rock-salt RbF (space group Fm-3m) by DFT-HSE06 => computed energy gap 7.64 eV; vs observed: optical gap = 9.5 eV (lowest absorption peak)
cubic Ba2PdAg (space group #225) by DFT-r2SCAN => ρ 6.53 g/cm³, ΔE vs. competing phases 49 meV per atom, cohesive energy per atom 3.14 eV atom⁻¹, DOS at EF 0.50 per eV per atom
rhombohedral Mg2AlTaO6 (space group #146), (11-20) face, against: InP by HSE06, with the vacuum from r2SCAN => ionization energy (HSE06) 8.53 eV, depth of the HSE06 conduction band minimum below the vacuum level 2.30 eV
defect chalcopyrite HgAl2Se4 (space group I-4) by vdW-DF-cx => formation energy from the elements -0.67 eV atom⁻¹
orthorhombic LaB2N3 (space group #20) by r2SCAN+rVV10 => ρ 4.99 g/cm³, cohesive energy per atom 6.73 eV atom⁻¹
rhombohedral Na2Cd3Cl8 (space group #166) by r2SCAN+rVV10 => volume 25.3 A^3/atom
hexagonal GdHTe (space group #187), U: 5, valence: 3 by r2SCAN+U, with Gd³⁺ and U = 5 eV => position of the highest occupied 4f level (r2SCAN+U) -7.8 eV, lowest empty 4f level in r2SCAN+U 3.9 eV
cubic WTc2Ge (space group #225), (111) face by r2SCAN+rVV10 => surface energy γ 2.96 J m-2